| compound | space group | system | experiment | method | remark | result |
|---|---|---|---|---|---|---|
| delafossite YCuO2 | R-3m | - | - | GGA-PBEsol | doubtful | mean linear thermal expansion coefficient at 300 K 1.688 10⁻⁶/K; thermal expansion coefficient along the c axis at 300 K 0.011 10⁻⁶/K |
| LiCd2P2 | I4/mmm | - | - | r²SCAN | - | density 4.635 g/cm³; mean distance to the nearest neighbour 2.703 Å; lattice constant a 4.274 Å; lattice constant c 11.52 Å; mean distance from the Cd site to its 4 nearest neighbours 2.713 Å |
| CdCaC2O6 | #148 | - | - | PET-OMAD-S (machine-learned potential) | - | volume 11.8 Å³/atom |
| B11 CuTi | - | pressurized to 3 GPa | CuTi (P4/nmm) at ambient pressure: volume = 14.22 Å³/atom (diffraction) | GGA-PBE | - | volume 14.2 Å³/atom |
| rutile stannic oxide | #136 | +1% strain along the [001] axis, no transverse cell relaxation | unstrained SnO2 (rutile, P42/mnm): highest zone-centre phonon = 779.2 cm⁻¹ (powder, Raman) | AM05 | without LO-TO splitting | top optical phonon 710 cm-1 |
| Ag | Fm-3m | +1.5% shear strain between [110] and [001] | unstrained Ag (Fm-3m): band gap = 0 eV (a metal, no gap) | GGA-PBEsol | - | calculated band gap 0.00 eV |
| zinc(II) oxide | - | biaxial ε_∥ = +0.8%, (0001) plane | unstrained ZnO (wurtzite, P63mc): hole mass = 0.59 m_e (single value) | WC | - | hole mass (harmonic mean over directions) 0.456 m_e; energy relative to the unstrained cell 0.971 meV/atom; mean in-plane stress, positive in tension 1.481 GPa |
| LiI | Fm-3m | - | volume = 27.00 Å³/atom (diffraction) | PBE+D3(BJ) | - | volume 25.6 Å³/atom |
| W3Ta | #221 | using the TaCo3 cell parameters | - | EAM (force field) | - | lowest optical phonon at the zone centre (negative if imaginary) 203.3 cm⁻¹ |
| InPdLi2 | #216 | - | - | WC | - | density of states within about 0.2 eV of the Fermi level 0.366 states/eV per atom; mean Fermi velocity 8.933 10⁵ m/s |
| CuAl | #194 | using the SnCu cell parameters | - | r²SCAN | - | density of states within about 0.2 eV of the Fermi level 0.482 states/eV per atom; mean Fermi velocity 9.579 10⁵ m/s |
| rock-salt cadmium telluride | #225 | - | CdTe (F-43m): volume = 34.01 Å³/atom (diffraction) | PET-OMat-S (machine-learned potential) | - | volume 28.9 Å³/atom |